Gd6FeCuCd (Immm) | r²SCAN | volume 27.2 Å³/atom
KNaSO4 (P3m1) | HSE | volume 14.2 Å³/atom [lab value: volume 13.96 Å³/atom (diffraction)]
CsAg2CuSe3 (P42/mmc) | r2SCAN+rVV10 | volume 25.9 Å³/atom
MgCo2Sn (I4/mmm) | r²SCAN | volume 14.3 Å³/atom